Computed values

As measured, HgS (P3221) has a volume of 23.55 Å³/atom (diffraction). Within revPBE+D3(BJ), α-HgS is found to have a volume of 22.9 A^3/atom. Within MACE-MPA-0 (machine-learned potential), TiZr3O8 (Amm2) is found to have a volume of 11.5 A^3/atom. In the lab, LaGaO3 (Pnma) at ambient pressure shows a volume of 11.74 Å³/atom (diffraction). cubic LaGaO$_{3}$ (pressurized to 4 GPa) was studied in DFT (PBEsol), where its volume equals 11.3 A^3/atom. Within MACE-MPA-0 (machine-learned potential), Hf$_{3}$Nb$_{3}$Si$_{2}$ (#155) is found to have a volume of 17.5 A^3/atom. As measured, MgTe (P63mc) has a volume of 32.42 Å³/atom (diffraction). MgTe (#225) (P3221 starting geometry) was studied in r2SCAN+D3(BJ)-ATM, where its volume equals 25.9 A^3/atom. Within DFT (PBEsol), Sn$_{5}$Pb$_{7}$Si$_{4}$ (#156) is found to have a volume of 33.0 A^3/atom. HgZnSnS$_{4}$ (#82) (-4.5% strain applied along the [110] axis) was studied in PET-OMat-S (machine-learned potential), where its volume equals 24.9 A^3/atom. Within DFT-LDA, Al$_{4}$NPAs$_{2}$ (#25) is found to have a volume of 19.9 A^3/atom.